Simulation summary

Hg2Zn3Se3Te2 [Cm], (010) surface, 4.2 Å film / HSE06 hybrid DFT / mean nearest-neighbour distance 2.477 Å / film thickness measured between the outermost atomic centers 2.870 Å / smallest interatomic separation 2.383 Å
ZnPS3 [No. 148], O-on-S substitution, 1 in 24 / HSE06+D3(BJ) / calculated width of the largest electronic gap close to EF 3.274 eV / calculated occupied-unoccupied gap 3.274 eV [experiment: undoped ZnPS3 (C2/m): band gap 3.4 eV]